First-principles data

## Hf2CI2 (001) in No. 11
r²SCAN+rVV10 results
electron work function: 3.8 eV

## InLa3B in No. 221, compare: mixture
BEEF-vdW against the same mixture relaxed again results
E(compound) − E(competing-phase mixture) in BEEF-vdW: 197 meV per atom

## AlInLa2O6 in No. 36
r²SCAN+rVV10 results
net magnetic moment μ: 0.0 μB per atom

## YTbLi2Te4 in No. 8
r²SCAN+rVV10 results
shear modulus: 23 GPa
Young's modulus: 58 GPa

## AlNi2Si in No. 194
r2SCAN results
density: 5.97 g/cm^3
ΔE vs. competing phases: -6 meV per atom
cohesive energy per atom: 4.98 eV/atom
total density of states (TDOS) at E_F: 0.27 per eV per atom

## CsHf6Si10Te2 in P-4m2
r²SCAN+rVV10 results
shear modulus: 69 GPa
Young's modulus: 168 GPa

## Cd3MgTe4 in No. 121, pH: 7
a Pourbaix diagram (r²SCAN, with tabulated energies of ions and oxides) results
Pourbaix decomposition energy at pH 7 and 0 V: 0.20 eV/atom
fraction of atoms, not counting oxygen and hydrogen, that pass into solution or the gas phase at pH 7 and a potential of 0 V: 12 %
V(O-containing solid products)/V(parent) at pH 7, E = 0 V: 0.0

## CdCu2Ge3S8 (110) in No. 3
r2SCAN results
remark: may be polar
surface energy γ: 0.4 J/m²

## Sn2Hf6C in No. 225
PBEsol results
volume: 19 Å3/atom

## SnNiCu2 in No. 31
HSE06 results
volume: 14 Å3/atom
experimental value: SnNiCu2 (Fm-3m): volume = 13.26 Å³/atom (diffraction)

## FeO in No. 2
r²SCAN+U+rVV10 results
density: 5.87 g/cm^3
ΔE vs. competing phases: 3 meV per atom
experimental value: FeO (wüstite, Fm-3m): density = 5.7 g/cm³

## MoAl2O6 in No. 136
HSE06 results
theoretical min. direct gap: 2.21 eV

## Ta4MoFe in P4/mmm, (103) surface
r2SCAN results
surface energy γ: 2.7 J/m²

## W3Ni4Pt2 in Immm
r2SCAN results
net magnetic moment μ: 0.0 μB per atom

## Sn16RhSr32 in No. 107
r2SCAN results
density: 3.87 g/cm^3
cohesive energy per atom: 3.04 eV/atom

## TiLuSi (001) in No. 129
PBEsol results
surface energy γ: 1.1 J/m²

## YInAl2O6 in Pmn21, (210) surface
r2SCAN results
surface energy γ: 1.7 J/m²

## Al2GaSc3ZnO10 in No. 15
HSE06, on the structure from r²SCAN, of the electrons alone, at long wavelengths results
refractive index n (HSE06): 1.903
optical birefringence from the HSE06 hybrid functional: 0.062

## TiHfN2 in No. 194
r2SCAN results
volume: 11 Å3/atom

## spinel In2CdSe4 in No. 227
r2SCAN results
E_b (hydrogenic donor): 4.7 meV
effective Bohr radius of a hydrogenic donor: 104.3 Å
static relative permittivity ε_r screening a point charge: 14.6

## Cs2Ir3Sb3 in P63/mcm
HSE06 results
theoretical bandgap energy: 1.2 eV

## Be2GeSiAs4 in P21
r²SCAN+rVV10 results
theoretical min. direct gap: 1.23 eV

## NaSiO4H3 in No. 198
r²SCAN+rVV10 results
density: 2.10 g/cm^3
ΔE vs. competing phases: 51 meV per atom
cohesive energy per atom: 4.58 eV/atom

## Ti2ZnN in Cmcm, (001) surface
r2SCAN results
electron work function: 3.9 eV